DFT results

Q: What does DFT-HSE06 give for Sb substituting for Sn in Cd3ZnSn2O8 [Imm2] (1 in 4)?
A: The calculated largest gap near E_F is 1.609 eV and the calculated HOMO-LUMO gap is 0.000 eV.

Task: estimate the DFT-PBEsol result for the (010) surface of Y3C [Immm] (7.4 Å film).
Answer: surface energy σ 0.91 J/m^2

Q: What does DFT-r2SCAN give for YScHg4 [P-1] (remark: doubtful: the cells may differ in a second way, such as a distortion that only some of them made, so their differences needn't come from the stated change)?
A: The density of states within about 0.4 eV of the Fermi energy is 0.614 states/eV per atom.

Q: What does PBEsol+U give for Sr-site Mg (Mg(Sr)) in infinite-layer SrCuO2 [#123] (1 in 8)?
A: The density of states within about 0.4 eV of the Fermi energy is 0.210 states/eV per atom.

Task: estimate the HSE06+D3 result for a two-dimensional (2D) nanosheet of monoclinic B2S2O9 [#5] (3 layers).
Answer: mean NN distance 1.434 Å

Q: What does Stillinger-Weber (force field) give for triclinic Cd4Hg4TeS7 [#1]?
A: The polycrystalline transverse sound velocity is 2.141 km s⁻¹ and the θ_D from elastic constants is 240.2 K.

Q: What does DFT-HSE06 give for Pt-site Co (Co(Pt)) (next to 12 Pt) in cubic Pt7Cu [#225] (1 in 28)?
A: The density of states within about 0.4 eV of the Fermi energy is 0.700 states/eV per atom, the spin polarisation in the vicinity of the Fermi level is -5.91 % and the maximum site-projected spin moment is 2.507 Bohr magnetons.

Task: estimate the DFT-HSE06 result for a neutral B interstitial defect (B(i)) in tetragonal UCu4Al8 [#139] (26-atom cell, from the pure elements) (remark: doubtful: it includes the strain energy of another functional's geometry).
Answer: formation energy E_f 1.19 eV

Q: What does r2SCAN+D3(BJ) give for Bi substituting for Te (site 1 of 3) in Cd4Hg4S5Te3 [Pm] (1 in 6) (remark: doubtful: the moment doesn't fit the electron count, so bands are partly filled on this k-mesh)?
A: The total spin magnetic moment of the cell is 0.667 Bohr magnetons and the maximum site-projected spin moment is 0.174 Bohr magnetons.

Task: estimate the DFT-HSE06 result for NiAs-type MoN [P63/mmc].
Answer: calculated band gap E_g 0.00 eV
Experimentally, MoN (P63mc) has a band gap of 0 eV (a metal, no gap).

Task: estimate the DFT (LDA) result for Zr3PtPd2Zn3 [P-62m].
Answer: density of states within about 0.2 eV of the Fermi energy 0.735 states/eV per atom

Q: What does DFT-HSE06 give for As substituting for P in a sheet of NaAlP2Se6 (7.14% As)?
A: The CBM depth below vacuum is 3.79 eV.

Q: What does DFT-r2SCAN give for hexagonal MgAu2Ga [#194]?
A: The length of lattice vector a is 4.381 Å, the lattice constant c is 8.701 Å, the volumetric mass density is 11.20 g/cm^3, the mean NN distance is 2.708 Å and the minimum atomic pair distance r_min is 2.648 Å.
In the lab, it shows a = 4.402, c = 8.54 Å (297 K, X-ray diffraction).

Task: estimate the DFT-r2SCAN result for monoclinic TiCo6Si5 [#10] (remark: doubtful: it relaxed to a cell whose proportions differ from the given one's by over 8%).
Answer: density of states within about 0.4 eV of the Fermi energy 0.300 states/eV per atom, spin polarisation in the vicinity of the Fermi level 35.78 % and maximum site-projected spin moment 1.040 Bohr magnetons

Q: What does DFT-HSE06 give for a thin (10-10)-oriented layer of Hf6ZnSn2 (about 13 Å thick (on the ordered crystal's own axes), with In for the outermost Sn)?
A: The electron work function is 3.99 eV.

Q: What does DFT-HSE06 give for the (010) surface of Ga5P4Sb [Cm] (5.9 Å film)?
A: The CBM depth below vacuum is 4.72 eV.

Task: estimate the DFT-HSE06 result for a (001)-oriented surface of monoclinic MgY2F8 [#12] (12.9 Å film).
Answer: mean NN distance 2.048 Å, height difference between the highest and lowest nuclei in the film 11.60 Å and minimum atomic pair distance r_min 1.880 Å

Task: estimate the PBE0 result for N-site O (O(N)) (site 2 of 2) in orthorhombic MgCN2 [#62] (1 in 16).
Answer: calculated largest gap near E_F 3.525 eV, calculated HOMO-LUMO gap 3.525 eV, total spin magnetic moment of the cell 1 Bohr magnetons and maximum site-projected spin moment 0.208 Bohr magnetons

Task: estimate the DFT-PBEsol result for triclinic Hg2Zn2SeTe3 [#1].
Answer: length of lattice vector a 4.370 Å, b lattice parameter 7.566 Å, lattice constant c 8.416 Å, volumetric mass density 6.932 g/cm^3, mean NN distance 2.600 Å and average distance between Se and its 4 nearest neighbours 2.625 Å

Task: estimate the DFT-PBEsol result for cubic LuAlH6 [#225].
Answer: conduction-band effective mass 0.70 m_0

Q: What does r2SCAN+SOC give for S-site As (As(S)) (site 1 of 6) in trigonal NbWMoS6 [#156] (1 in 24)?
A: The density of states within about 0.4 eV of the Fermi energy is 0.263 states/eV per atom.

Task: estimate the BLYP result for Pd-site Sb (Sb(Pd)) in PdCoO2 delafossite (1 in 7).
Answer: density of states within about 0.4 eV of the Fermi energy 0.311 states/eV per atom

Task: estimate the DFT-r2SCAN result for hexagonal MgO [#186].
Answer: calculated band gap E_g 4.31 eV
Experiment gives MgO (Fm-3m) a band gap of 8.0 eV (probably optical gap).

Q: What does BEEF-vdW give for a (10-10)-oriented surface of hexagonal Y6MoSb2 [#189] (7.0 Å film)?
A: The electron work function is 3.20 eV.

Q: What does DFT-PBEsol give for orthorhombic BaPdZn2 [#63]?
A: The compression modulus is 49 GPa.

Q: What does DFT-PBEsol give for As-site Al (Al(As)) in hexagonal LaPtAs [#194] (1 in 12)?
A: The density of states within about 0.4 eV of the Fermi energy is 0.353 states/eV per atom.

Q: What does DFT-HSE06 give for a (110) film of RhPtPd2Ga2 (about 7 Å thick (on the ordered crystal's own axes), with In for the outermost Ga)?
A: The electron work function is 4.37 eV.

Q: What does DFT-HSE06 give for a neutral missing Si atom (v(Si)) in trigonal Y3AuAl3Si2 [#157] (27-atom cell, from the pure elements) (remark: doubtful: it includes the strain energy of another functional's geometry)?
A: The formation energy E_f is 1.92 eV.

Q: What does GAM give for a (100)-oriented surface of orthorhombic Sc2S2Se [#71] (14.9 Å film) (remark: doubtful: it includes the strain energy of another functional's geometry)?
A: The surface energy σ is 0.77 J/m^2.

Q: What does DFT-r2SCAN give for the (101) surface of Hf5Fe4Cu [P4/mmm] (6.1 Å film)?
A: The mean NN distance is 2.532 Å, the height difference between the highest and lowest nuclei in the film is 5.189 Å and the minimum atomic pair distance r_min is 2.428 Å.

Task: estimate the DFT-r2SCAN result for the (010) surface of NiCo2Se4 [C2/m] (3.5 Å film).
Answer: electron work function 4.84 eV

Q: What does MACE-MPA-0 (machine-learned potential) give for a neutral Si antisite on the Ni site (Si(Ni)) in hexagonal Ti3Ni3Ge2Si [#189] (27-atom cell, from the pure elements)?
A: The formation energy E_f is 0.75 eV.